1. Ca5Se2I6 (No. 12): r²SCAN+rVV10 density 3.845 g/cm^3, mean nearest-neighbor separation 2.990 Å, unit-cell parameter a 15.64 Å, lattice parameter b 4.326 Å, lattice constant c 14.64 Å, lattice parameter β (conventional cell) 102.5 degrees
2. WTa3S7Te (No. 6): r²SCAN+rVV10 density 7.333 g/cm^3, mean nearest-neighbor separation 2.470 Å, unit-cell parameter a 5.777 Å, lattice parameter b 3.336 Å, lattice constant c 12.67 Å, lattice parameter β (conventional cell) 90.30 degrees
3. YCoGeSi (Cmcm): r²SCAN density 6.179 g/cm^3, mean nearest-neighbor separation 2.462 Å, unit-cell parameter a 4.042 Å, lattice parameter b 16.47 Å, lattice constant c 4.014 Å, average of the 5 shortest interatomic distances from the Co site 2.289 Å
4. ordered GaTeCl0.5Br0.5 (No. 1), atomic ordering with P1 symmetry: r²SCAN+D3(BJ) density 4.400 g/cm^3, mean nearest-neighbor separation 2.369 Å, unit-cell parameter a 9.673 Å, lattice parameter b 9.718 Å, lattice constant c 10.29 Å
5. Sr2Ti2Bi2OF2 (No. 139): r²SCAN density 6.751 g/cm^3, mean nearest-neighbor separation 2.442 Å, unit-cell parameter a 4.104 Å, lattice constant c 21.70 Å, average of the 4 shortest interatomic distances from the Bi site 2.948 Å; vs expt.: a = 4.118 Å
6. β-O, under biaxial strain of -2% in the (0001) plane: HSE06+D3 density 1.440 g/cm^3, out-of-plane strain ε⊥ for the (0001) orientation 0.802 %; vs expt.: unstrained O2 (β, R-3m): density = 1.495 g/cm³ (crystallographic)
7. ordered GeS1.25Te0.75 (No. 156): r²SCAN+D3(BJ) density 5.143 g/cm^3, mean nearest-neighbor separation 2.561 Å, unit-cell parameter a 3.498 Å, lattice constant c 25.41 Å, average of the 6 shortest interatomic distances from the Ge site 2.585 Å
8. PbHfO3 (No. 194): r²SCAN density 9.916 g/cm^3, mean nearest-neighbor separation 2.153 Å, unit-cell parameter a 5.883 Å, lattice constant c 14.54 Å, average first-shell bond length around the Pb site 2.866 Å
9. Mn2Pt3 (No. 139): r²SCAN (remark: not the ground state) density 15.32 g/cm^3, mean nearest-neighbor separation 2.681 Å, unit-cell parameter a 2.881 Å, lattice constant c 18.16 Å, average of the 10 shortest interatomic distances from the Pt site 2.778 Å
10. RuIrNi2Cu8 (I4/mmm): r²SCAN density 10.81 g/cm^3, mean nearest-neighbor separation 2.504 Å, unit-cell parameter a 3.620 Å, lattice constant c 21.54 Å, average of the 12 shortest interatomic distances from the Ir site 2.621 Å
11. NaAg2VS3Se (No. 8): PBEsol density 3.238 g/cm^3, mean nearest-neighbor separation 2.353 Å, unit-cell parameter a 8.122 Å, lattice parameter b 8.323 Å, lattice constant c 7.063 Å, lattice parameter β (conventional cell) 93.13 degrees
12. ordered NaNbSe1.5Te0.5 (No. 156): PBEsol density 5.869 g/cm^3, mean nearest-neighbor separation 2.709 Å, unit-cell parameter a 3.571 Å, lattice constant c 15.28 Å, average of the 6 shortest interatomic distances from the Te site 2.959 Å
13. Hf5CrN6 (C2/m): PBEsol (remark: not the ground state) density 12.94 g/cm^3, mean nearest-neighbor separation 2.187 Å, unit-cell parameter a 5.452 Å, lattice parameter b 9.450 Å, lattice constant c 5.442 Å, lattice parameter β (conventional cell) 109.7 degrees
14. ReCr8 (No. 139): r²SCAN density 9.522 g/cm^3, mean nearest-neighbor separation 2.431 Å, unit-cell parameter a 8.573 Å, lattice constant c 2.857 Å, average of the 8 shortest interatomic distances from the Re site 2.516 Å
15. CaPdCuGa2 (No. 119), at 2.5 GPa: r²SCAN density 6.491 g/cm^3, mean nearest-neighbor separation 2.612 Å, d_min(Pd–first shell) 2.455 Å, longest Pd–X distance (X = first-shell neighbor) 2.455 Å, ΔV/V -3.123 %
16. CBr2Te4 (No. 33): r²SCAN+rVV10 density 5.003 g/cm^3, mean nearest-neighbor separation 2.345 Å, unit-cell parameter a 22.14 Å, lattice parameter b 4.348 Å, lattice constant c 9.407 Å, average first-shell bond length around the Te site 2.338 Å
17. HfZr3Ti3Ga (No. 156): r²SCAN density 6.972 g/cm^3, mean nearest-neighbor separation 2.921 Å, unit-cell parameter a 6.123 Å, lattice constant c 9.765 Å, average of the 12 shortest interatomic distances from the Ga site 3.024 Å
18. Au3InSn2 (No. 99): r²SCAN+rVV10 density 12.03 g/cm^3, mean nearest-neighbor separation 2.913 Å, unit-cell parameter a 3.476 Å, lattice constant c 10.78 Å, average first-shell bond length around the Au site 2.930 Å
19. Y2Pt2Ga3 (C2/m): r²SCAN density 9.731 g/cm^3, mean nearest-neighbor separation 2.714 Å, unit-cell parameter a 10.11 Å, lattice parameter b 4.299 Å, lattice constant c 6.658 Å, lattice parameter β (conventional cell) 113.6 degrees
20. Pt3Au5 (No. 65): r²SCAN density 19.56 g/cm^3, mean nearest-neighbor separation 2.824 Å, unit-cell parameter a 8.137 Å, lattice parameter b 8.311 Å, lattice constant c 3.942 Å, average of the 12 shortest interatomic distances from the Au site 2.870 Å
21. ordered Hf1.5Zr2.5Zn (No. 38): PBEsol density 9.156 g/cm^3, mean nearest-neighbor separation 2.965 Å, unit-cell parameter a 4.479 Å, lattice parameter b 4.479 Å, average of the 12 shortest interatomic distances from the Zr site 3.108 Å
22. InBSbAs (No. 25): r²SCAN density 5.789 g/cm^3, mean nearest-neighbor separation 2.375 Å, unit-cell parameter a 3.897 Å, lattice parameter b 3.967 Å, lattice constant c 17.94 Å, average of the 4 shortest interatomic distances from the B site 2.293 Å
23. CdScAlSe2Te2 (No. 5): r²SCAN density 4.497 g/cm^3, mean nearest-neighbor separation 2.539 Å, unit-cell parameter a 8.373 Å, lattice parameter b 12.07 Å, lattice constant c 6.018 Å, lattice parameter β (conventional cell) 133.5 degrees
24. YFe2Ge2 (I4/mmm): r²SCAN density 6.881 g/cm^3, mean nearest-neighbor separation 2.569 Å, unit-cell parameter a 3.919 Å, lattice constant c 10.87 Å, average of the 4 shortest interatomic distances from the Fe site 2.451 Å; vs expt.: a = 3.968, c = 10.463 Å (ThCr2Si2-type tetragonal, X-ray powder diffraction refinement)